Calculations on O6 Pb1 Sn1 Ti2 (P4/mmm, tetragonal) with PBEsol yield a volume of 12.0 Å³/atom.

Calculations on B2 Hf1 Mn3 O8 (Pmc2₁, orthorhombic) with PBE+U yield a volume of 11.3 Å³/atom.

With PBE, we obtain for CaCuOTe (Cmcm) a volume of 18.7 Å³/atom.

Calculations on Br3 Li6 N1 (Fm3̄m, cubic) with PBE yield a volume of 18.3 Å³/atom. Measurements on it find a volume of 17.59 Å³/atom (diffraction).

With PET-MAD-S 1.6 (machine-learned potential), we obtain for Hf1 Si4 Ta2 V1 (Pmm2, orthorhombic) (remark: doubtful: it relaxed to a cell whose proportions differ from the given one's by over 8%) a volume of 15.6 Å³/atom.

With PET-MAD-S 1.6 (machine-learned potential), we obtain for rock salt tin(II) sulfide a volume of 24.8 Å³/atom. In experiments on SnS (Fm-3m), the volume is 24.39 Å³/atom (diffraction).

With PET-OMat-S (machine-learned potential), we obtain for InAlPAs (Pmm2) (-1.5% biaxial strain in the (001) plane) a volume of 24.5 Å³/atom.

Calculations on Ge2 Hf1 O8 Zr1 (C2/m, monoclinic) (uniaxial strain ∥ [010]: +1.5%) with MACE-MPA-0 (machine-learned potential) yield a volume of 11.4 Å³/atom.